At the PBEsol level, Cu$_3$Ni$_3$Sn$_2$ (Pm, No. 6) (biaxial ε$_∥$ = +2.4%, (010) plane) shows a N(E) within ~0.2 eV of E$_F$ of 0.511 states/eV per atom, a strain energy of 10.27 meV per atom and a mean in-plane stress (negative in compression) of 5.073 GPa.

According to HSE06+D3(BJ), HfTi2S6 (C2/m) has a calculated E$_{gap}$ of 0.98 eV.

According to r²SCAN, HfNb$_2$N (P4/nmm, No. 129) has an average volume per atom of 15.1 Å^3/atom.

When Ca3GeO (Pm-3m) at ambient pressure is measured, the volume is 21.14 Å³/atom (diffraction). According to PBEsol, cubic antiperovskite Ca3GeO (Pm-3m) (at 1 GPa) has an average volume per atom of 20.1 Å^3/atom.